Within SCAN, GeBi₂Ga₂Te₇ (space group P3̄m1) is found to have an average DOS within approximately ±0.4 eV of the Fermi level of 0.326 states/eV per atom.
NbRu₂Ti (space group Fm3̄m) was studied in DFT (PBEsol), where its mean Fermi speed equals 3.422 10⁵ m/s.
Within DFT (PBE), half-Heusler ScPtSb (space group F-43m) is found to have a V/N of 21.8 Å3/atom.
Mg₃ZnS₂Se₂ (space group I4/mmm) (+0.75% [100] uniaxial strain) was studied in HSE06@PBE, where its calculated minimum direct band gap equals 2.017 eV.
Within DFT-LDA, InGaAsSb (space group Pmm2) is found to have a V/N of 27.7 Å3/atom.
Within PET-OMAD-S (machine-learned potential), HfTi2C2N (space group P-3m1) is found to have a V/N of 10.5 Å3/atom.
Cd₂ZnSSe₂ (space group Cm) was studied in HSE06@PBE, where its calculated minimum direct band gap equals 1.622 eV.
Within PET-MAD-S 1.6 (machine-learned potential), CsPbBr₃ (space group Amm2) is found to have a V/N of 40.7 Å3/atom. In experiments on CsPbBr3 (Pnma), the volume is 39.83 Å³/atom (diffraction).
AlInMnNi (space group P4/mmm) (+3% (001) biaxial strain) was studied in r2SCAN meta-GGA, where its average DOS within approximately ±0.2 eV of the Fermi level equals 0.451 states/eV per atom, its degree of spin polarisation around E_F equals -15.47 % and its highest spin moment of any atom equals 3.454 μ_B.
Al₂AsSb (space group R3m) was studied in r2SCAN meta-GGA, where its electron band mass equals 0.13 m_0.
corundum-type In2O3 (space group R-3c) (+3.6% biaxial strain in the (0001) plane) was studied in PET-OMAD-S+D3(BJ) (machine-learned potential), where its strain energy equals 29.49 meV/atom and its mean in-plane stress σ_∥ (positive = tensile) equals 10.48 GPa.
Within DFT (PBEsol), MnCoNi₂ (space group Pmmm) (+1% (010) biaxial strain) is found to have a d_max from Ni to its first coordination shell of 2.553 Å and a lattice strain Δd/d_0 of the (010) planes of -1.053 %.
ZrSi₂O₆ (space group C222) (+2% [100] uniaxial strain) was studied in rigid-ion Morse (force field), where its strain energy equals 2.026 meV/atom and its uniaxial stress (tension positive) equals 1.851 GPa.
Within DFT (PBE), CrTiNbN₃ (space group P3m1) (remark: doubtful) is found to have a magnetization M of 0.37 μB per atom.
A 2D slab of ZrNBr (in-plane strain: -1%, biaxial) was studied in HSE06@PBE, where its calculated electronic band gap equals 3.25 eV.
Within DFT (PBEsol), In₄PAs₃ (space group R3m) is found to have a bulk modulus of 58 GPa.
Sr₂VAlO₅ (space group Ima2) was studied in PBE+U, where its formation energy from the elements equals -3.14 eV per atom.
BiSbSe2Te (space group C2/m) (-2% uniaxial strain along [001]) was studied in PBE+D3(BJ), where its V/N equals 28.8 Å3/atom.
Within MACE-MPA-0 (machine-learned potential), rock salt PbSe (space group Fm3̄m) is found to have a V/N of 30.2 Å3/atom. In experiments on PbSe (Fm-3m), the volume is 28.67 Å³/atom (298 K, diffraction).
Within DFT (PBEsol), MnAl (space group Pm3̄m) (keeping the MnPt lattice) is found to have a magnetization M of 1.33 μB per atom.
In2TeSe (space group P63mc) was studied in rev-vdW-DF2, where its bulk modulus equals 23 GPa.
Within DFT (PBEsol), Li₂HfMoO₆ (space group R3) (uniaxial [0001] strain of -1.5%, laterally clamped) is found to have an average nearest-neighbor distance of 1.932 Å, a min. O–1NN distance of 1.843 Å and a d_max from O to its first coordination shell of 2.168 Å.
Within DFT (PBEsol), Ge₇Si₃ (space group R3m) (remark: doubtful: the gap is so narrow that the bands may be inverted) is found to have an electron band mass of 0.13 m_0.
4H-SiC (space group P63mc) (at 10 GPa) was studied in DFT (PBE), where its cell length a equals 3.050 Å, its c equals 9.982 Å, its density equals 3.312 g cm⁻³, its average nearest-neighbor distance equals 1.867 Å, its min. C–1NN distance equals 1.866 Å and its d_max from C to its first coordination shell equals 1.877 Å. Experimentally, SiC (4-layer polytype, P63mc) at ambient pressure has a density of 3.18 g/cm³ (ceramic, sintered, mixed 4H/6H, powder with 0.38 wt% O). Experimentally, SiC (4H, P63mc) at ambient pressure has a = 3.073, c = 10.05 Å.